Computed values

DFT-PBEsol predicts that W3Nb2 in C2/m has a crystallographic density Dx of 15.04 g/cm³, an average distance from each atom to its closest neighbor of 2.747 Å, an a-axis lattice constant of 13.14 Å, a cell length b of 4.527 Å, a unit cell dimension c of 2.763 Å and a β (conventional cell) of 97.94 °.

r2SCAN+D3(BJ) gives TaSnSe2Te2 in Cm a ΔHf of -0.40 eV atom⁻¹.

optB88-vdW predicts that IrRu in R-3m (remark: doubtful: it includes the strain energy of another functional's geometry) has a ΔHf of -0.01 eV atom⁻¹.

PET-MAD-S 1.6 (machine-learned potential) predicts that Zn5MgS3Se3 in P3m1 has a G_VRH of 28.65 GPa, a VRH Young's modulus of 74.86 GPa, a C11 of 106.0 GPa, a C12 of 48.27 GPa, a C13 of 38.27 GPa and a C33 of 119.5 GPa.

SevenNet-0 (machine-learned potential) predicts that Pd5Ca in P6/mmm (+1.6% biaxial strain parallel to (0001), zero out-of-plane strain) (remark: without LO-TO splitting) has a highest optical phonon frequency at Γ of 228 cm^-1.

DFT-PBE predicts that Cu2Ni in I4/mmm (remark: doubtful) has a density of states within about 0.2 eV of the Fermi energy of 0.634 states/eV per atom.

DFT-PBEsol gives MoIrCoNi in Pmmm (on the lattice of NbIrCoNi) a net magnetic moment μ of 0.00 μ_B/atom.

DFT-HSE06 gives GeBiGa3Te7 in P3m1 (lattice fixed to that of GeBiSb3Te7) a calculated energy band gap of 0.00 eV.

GW (G0W0@PBE) predicts that wurtzite AlSb in P63mc has a calculated energy band gap of 1.65 eV. In experiments on AlSb (zincblende, F-43m), the band gap is 1.6 eV (0 K).

DFT-PBEsol predicts that Sr3NBi in Pm-3m (remark: without LO-TO splitting) has a highest optical phonon frequency at Γ of 230 cm^-1.

DFT-PBE gives L12 InPt3 in Pm-3m a mean atomic volume of 16.6 A^3/atom. Experiment gives it a volume of 15.86 Å³/atom (diffraction).

DFT (LDA) gives stishovite (SiO2) in P42/mnm (at 8 GPa) a mean atomic volume of 7.5 A^3/atom. In experiments on SiO2 (P42/mnm) at ambient pressure, the volume is 7.75 Å³/atom (diffraction).